Computed values

| formula | symmetry | system | functional | calculated energy band gap [eV] | lab value |
|---|---|---|---|---|---|
| LiSb3O4Br2 | Amm2 | biaxially strained by +2% in the (100) plane | rev-vdW-DF2 | 1.67 | - |
| Pb3Cu2O5 | Immm | - | r²SCAN | 0.00 | - |
| CSe2 | P42/mnm | at 2 GPa | DD-r2SCANH | 2.70 | - |
| AlZnAg2Sc4 | R-3m | - | HSE03 | 0.00 | - |
| Pt3Rb2S4 | Fmmm | - | r²SCAN | 1.63 | - |
| Ag2IrBr6 | Fm-3m | - | AM05 | 0.00 | - |
| FeSi-type RuSi | - | biaxially strained by -0.75% in the (111) plane | HSE | 0.74 | unstrained RuSi (P213): band gap 0.26 eV (electrical transport) |
| Ag2BeF4 | I-42m | - | HSEsol | 3.18 | - |